| Compound | Space group | System | Theory | Volume [Å³/atom] | experiment |
|---|---|---|---|---|---|
| MoS3SeTi | P3m1, No. 156 | under uniaxial strain of +1.5% in the [11-20] direction | BEEF-vdW | 20.9 | - |
| ScRuNiIn | F-43m | - | PET-OMat-S (machine-learned potential) | 16.1 | - |
| K3OI | Pm-3m | - | N12 | 29.8 | volume = 29.49 Å³/atom (diffraction) |
| AsCa2PS6 | R3, No. 146 | - | PET-OMAD-S+D3(BJ) (machine-learned potential) | 22.0 | - |